Formula, Space group, Case, Functional, Remark, Result, experimental value
Co6HfGe3Si3, "P-6m2, #187", -, MACE-MPA-0 (machine-learned potential), -, incompressibility 199 GPa, -
PbSiC2, P3m1, -2% biaxial strain in the (0001) plane, HSE06@PBE, -, theoretical minimum direct band gap 1.219 eV, -
Sn2MgO3, "P4mm, #99", -, DFT (r2SCAN), doubtful: it includes the strain energy of another functional's geometry, E_form -1.75 eV/atom, -
WSnO5, "I4mm, #107", -, DFT-PBE, -, atomic volume 19.1 Å³ per atom, -
cubic perovskite ZnRbF3, "Pm-3m, #221", -, DFT-PBEsol, without LO-TO splitting, highest optical phonon frequency at Γ 368 cm^-1, -
MgPdTe4, P21/c, -, DFT-PBE, -, DOS near EF (about ±0.4 eV) 0.458 states/eV per atom, -
WMo2TiTe8, "Pmm2, #25", -, DFT (LDA), -, DOS near EF (about ±0.4 eV) 0.426 states/eV per atom, -
Al2CS, "P3m1, #156", -, PBEsol+D3, -, E_form -0.54 eV/atom, -
Hg6Si2O7, C2/m, "+1% uniaxial strain along [010], other dimensions held", DFT-PBE, -, theoretical band gap Eg 1.53 eV, -
Ag4Zr3Ge2, "P-62m, #189", -3% biaxial strain in the (0001) plane, DFT-PBE, -, DOS near EF (about ±0.2 eV) 0.388 states/eV per atom; strain energy per atom 8.770 meV per atom; mean in-plane stress σ∥ (positive = tensile) -3.170 GPa, -
Ta2ScYO8, "C2, #5", -, MACE-MPA-0 (machine-learned potential), -, atomic volume 12.0 Å³ per atom, -
NiPtFe2, "P2/m, #10", -, DFT-PBE, -, DOS near EF (about ±0.2 eV) 0.882 states/eV per atom; near-EF spin polarization -57.92 %; maximum atom-resolved spin moment 2.845 μ_B, -
antifluorite Rb2Se, -, -, DFT-PBEsol, without LO-TO splitting, highest optical phonon frequency at Γ 100 cm^-1, -
GaIn2Sb3, "Cmc21, #36", -, DFT (LDA), doubtful: it includes the strain energy of another functional's geometry, E_form -0.06 eV/atom, -
Ge2SbGaS5, "P3m1, #156", -, DFT (LDA), -, theoretical band gap Eg 0.25 eV, -
GaAl2Sb3, I-4m2, -, PBE0, -, theoretical minimum direct band gap 2.052 eV, -
RuMoWO9, "P4mm, #99", -, DFT-PBEsol, -, DOS near EF (about ±0.4 eV) 0.301 states/eV per atom, -
ordered PbSe0.4Te0.6, "C2/m, #12", -1% biaxial strain in the (001) plane, DFT-PBEsol, -, electron effective mass 0.13 m_0, -
rock-salt LaS, -, -, DFT (r2SCAN), -, atomic volume 25.5 Å³ per atom, volume = 24.24 Å³/atom (diffraction)
beta-AlCo, -, at 3 GPa, EAM (force field), -, atomic volume 10.7 Å³ per atom, -
ordered In0.25Sc0.5Al0.25N, "I-4m2, #119", -, DFT (LDA), -, electron effective mass 0.47 m_0, -
Co2Al, "Fd-3m, #227", -, DFT-PBE, -, DOS near EF (about ±0.2 eV) 1.236 states/eV per atom; near-EF spin polarization -54.17 %; maximum atom-resolved spin moment 1.244 μ_B, -
W3S5Te, -, "sheet, -0.75% biaxial strain in its plane", GFN1-xTB (tight binding), -, strain energy per atom 1.321 meV per atom; mean in-plane 2D stress (positive = tensile) -0.957 N/m, -
Mo2N, P-3m1, -, DFT-PBE, -, atomic volume 12.3 Å³ per atom, Mo2N (I41/amd): volume = 11.76 Å³/atom (diffraction)
Pt3HfS8, "C2/m, #12", -, hybrid DFT (HSE06), -, theoretical minimum direct band gap 1.808 eV, -
Ge2N2O, "Imm2, #44", +1.5% uniaxial strain along [010], HSE06@PBE, -, theoretical minimum direct band gap 4.037 eV, -
ScFeLa2O6, "P4/mmm, #123", -, DFT (r2SCAN), -, net spin moment 0.43 μB/atom, -
GaIn2N3, "Pm, #6", -1.2% uniaxial strain along [010], DFT-PBEsol, -, "strain energy per atom 1.174 meV per atom; σ (uniaxial, tension positive) -2.160 GPa", -
ordered AlP0.2As0.8, "I-4, #82", -3% biaxial strain in the (001) plane, DFT-PBEsol, -, length of lattice vector a 8.646 Å; cell parameter along the c axis 5.804 Å; mass per unit volume 3.563 g/cm3; avg. NN distance rNN 2.394 Å; shortest center-to-vertex distance in the As coordination polyhedron 2.431 Å; maximum first-shell As–neighbour separation r_max 2.436 Å, -
GeZr3O8, I4/mmm, -, MACE-MPA-0 (machine-learned potential), -, atomic volume 11.0 Å³ per atom, GeZr3O8 (I-42m): volume = 10.91 Å³/atom (diffraction)
B-type Gd2O3, -, "-3.6% biaxial strain in the (001) plane, other dimensions held", DFT (r2SCAN), -, maximum atom-resolved spin moment 6.749 μ_B, -
Na6PBi, "P-6m2, #187", +2.25% biaxial strain in the (0001) plane, PBEsol0, -, theoretical minimum direct band gap 0.942 eV, -